{"formula": "trigonal ordered Na₀.₇₅Li₀.₂₅S", "sg": "P3m1, trigonal", "xc": "DFT (PBEsol)", "unit-cell parameter a [Å]": 4.345, "unit-cell edge length c [Å]": 19.91, "density [g/cm³]": 2.083, "mean nearest-neighbor separation [Å]": 2.484, "smallest first-neighbour distance of sodium [Å]": 2.732, "longest Na bond length in the first coordination shell [Å]": 2.906}
{"formula": "CaCH2O3Cl", "sg": "C2/m", "case": "+2% biaxial strain in the (001) plane", "xc": "DFT (r2SCAN)", "unit-cell parameter a [Å]": 10.00, "unit-cell parameter b [Å]": 7.474, "unit-cell edge length c [Å]": 6.986, "density [g/cm³]": 2.370, "mean nearest-neighbor separation [Å]": 1.425, "smallest first-neighbour distance of carbon [Å]": 1.263, "experiment": "CaCH2O3Cl (C2/m): b = 7.38 Å (single crystal, 297 K, single-crystal X-ray diffraction, on the paper's own axes)"}
{"formula": "orthorhombic ordered GaAs₀.₅Sb₀.₅", "sg": "Pmm2, orthorhombic", "case": "+1.2% biaxial strain in the (100) plane", "xc": "DFT (PBE)", "unit-cell parameter a [Å]": 4.212, "unit-cell parameter b [Å]": 12.91, "unit-cell edge length c [Å]": 6.023, "density [g/cm³]": 5.113, "mean nearest-neighbor separation [Å]": 2.569, "smallest first-neighbour distance of arsenic [Å]": 2.523}
{"formula": "monoclinic ZrTaSi₂", "sg": "P2₁/m, monoclinic", "case": "-1.6% uniaxial strain along [001]", "xc": "DFT (PBEsol)", "unit-cell parameter a [Å]": 5.145, "unit-cell parameter b [Å]": 3.792, "unit-cell edge length c [Å]": 6.547, "density [g/cm³]": 8.540, "mean nearest-neighbor separation [Å]": 2.540, "smallest first-neighbour distance of tantalum [Å]": 2.622}
{"formula": "Bi2Fe2Co2O9", "sg": "P21/c", "xc": "PBE+U", "unit-cell parameter a [Å]": 6.089, "unit-cell parameter b [Å]": 8.626, "unit-cell edge length c [Å]": 7.919, "conventional-cell β [deg]": 90.40}
{"formula": "tetragonal CaSnZnO₃", "sg": "P4mm, tetragonal", "xc": "rev-vdW-DF2", "unit-cell parameter a [Å]": 3.941, "unit-cell edge length c [Å]": 12.06, "density [g/cm³]": 4.827, "mean nearest-neighbor separation [Å]": 2.133}
{"formula": "In2GaP2As", "sg": "P3m1", "xc": "DFT (PBEsol)", "unit-cell parameter a [Å]": 4.100, "unit-cell edge length c [Å]": 10.10, "density [g/cm³]": 4.928, "mean nearest-neighbor separation [Å]": 2.470}
{"formula": "tetragonal ordered In₀.₅Al₀.₅P", "sg": "P4̄m2, tetragonal", "xc": "DFT (PBE)", "unit-cell parameter a [Å]": 4.043, "unit-cell edge length c [Å]": 5.727, "density [g/cm³]": 3.614, "mean nearest-neighbor separation [Å]": 2.442, "smallest first-neighbour distance of phosphorus [Å]": 2.405, "longest P bond length in the first coordination shell [Å]": 2.554}